Cr5Mn (Cmmm); r2SCAN (remark: doubtful); density 6.566 g/cm³; mean distance to the nearest neighbour 2.578 Å; mean distance from Mn to its 14 nearest neighbours 2.757 Å
YAg$_5$ (F$\bar{4}$3m, No. 216); BLYP; volume 21.2 Å³/atom
SrPbMgO2ICl (Cm); r2SCAN; lowest optical phonon at the zone centre (negative if imaginary) 55.20 cm⁻¹
CS14 (R-3m), at 3 GPa; LDA; volume 19.9 Å³/atom; vs measured: CS14 (R-3m) at ambient pressure: volume = 25.30 Å³/atom (diffraction)
Ti$_3$Ru (Immm, No. 71); SCAN+rVV10; volume 15.5 Å³/atom
HgCd4SeTe4 (R3m); r2SCAN50; computed smallest direct gap 3.014 eV
WV$_2$Ru$_5$ (Fmm2, No. 42); PET-OMAD-S (machine-learned potential); formation energy -0.11 eV/atom
ZrSc$_3$Fe$_2$Pd$_2$ (I4mm, No. 107); r2SCAN; density 6.919 g/cm³; mean distance to the nearest neighbour 2.729 Å; lattice constant a 4.478 Å; lattice constant c 13.18 Å; mean distance from Zr to its 13 nearest neighbours 2.918 Å; mean distance from Sc to its 13 nearest neighbours 2.921 Å
Ca$_3$Fe$_2$PbO$_9$ (P$\bar{3}$m1, No. 164); HSE12s (remark: doubtful: it relaxed to a cell whose proportions differ from the given one's by over 8%); net magnetic moment 0.53 μB/atom
InAl$_3$SbAs$_3$ (P3m1, No. 156); r2SCAN; mean electron effective mass 0.12 m_e
TiSiO4 (I-4); rigid-ion Morse (force field) (remark: without LO-TO splitting); highest zone-center phonon frequency 1057 cm-1
RuNa2Cl6 (R-3, no. 148); rVV10; net magnetic moment 0.22 μB/atom
SnSi$_2$ (I$\bar{4}$m2, No. 119), -2% equibiaxial strain in (001); r2SCAN; volume 24.0 Å³/atom
BaMgOS (P6$_3$mc, No. 186), at the lattice parameters of BaCdOS; r2SCAN (remark: without LO-TO splitting); highest zone-center phonon frequency 626 cm-1
ZrIrPtNi (Pmmm); rMS-RPBEl; net magnetic moment 0.14 μB/atom
MoCoAl2 (P4/mmm); HISS (remark: not the ground state; doubtful); bulk modulus 168 GPa